Calculated properties

[PBE] MoRhCo2 (P4/mmm): D(E) averaged from about 0.2 eV below to about 0.2 eV above E_F = 0.787 states/eV per atom, mean Fermi speed = 2.960 10⁵ m/s, spin polarization around the Fermi energy = 1.77 %, highest spin moment of any atom = 0.417 μ_B
[PBEsol] NbMo2 (P-3m1): D(E) averaged from about 0.2 eV below to about 0.2 eV above E_F = 0.536 states/eV per atom, mean Fermi speed = 7.583 10⁵ m/s, G_H = 103.9 GPa, VRH-averaged elastic modulus E = 273.4 GPa, C11 = 384.1 GPa, C12 = 172.1 GPa
[PBE] Pt2Al3 (P-3m1), +3% biaxial strain in the (0001) plane: D(E) averaged from about 0.2 eV below to about 0.2 eV above E_F = 0.189 states/eV per atom
[MS2] rock-salt SnSb (Fm-3m): D(E) averaged from about 0.2 eV below to about 0.2 eV above E_F = 0.414 states/eV per atom, mean Fermi speed = 14.04 10⁵ m/s
[SCAN] Pt2Ga3 (P-3m1), on the lattice of Ni2Ga3: D(E) averaged from about 0.2 eV below to about 0.2 eV above E_F = 0.139 states/eV per atom
[LDA] YCo2Ge2 (I4/mmm): D(E) averaged from about 0.2 eV below to about 0.2 eV above E_F = 0.657 states/eV per atom
[vdW-DF] fcc aluminium, +2% uniaxial strain along [001], other dimensions held: D(E) averaged from about 0.2 eV below to about 0.2 eV above E_F = 0.429 states/eV per atom, mean Fermi speed = 14.59 10⁵ m/s, Drude ħω_p (rms average over x, y and z) = 12.53 eV, intraband plasma frequency ω_p (E ∥ ab) = 12.46 eV, free-carrier plasma energy in the c direction = 12.67 eV, orientationally averaged ρλ figure of merit = 5.046 10⁻¹⁶ Ω m² [experiment: unstrained Al (Fm-3m): plasma energy = 14.8 eV, plasma energy = 14.98 eV, plasma energy = 14.76 eV (Drude parameter), product of resistivity and mean free path = 7.6 10⁻¹⁶ Ω m² (single crystal, by Fuchs' model, residual resistivity against thickness)]
[MS2] Li2CuGe (F-43m), on the lattice of Li2AuGe: D(E) averaged from about 0.2 eV below to about 0.2 eV above E_F = 0.284 states/eV per atom, mean Fermi speed = 8.860 10⁵ m/s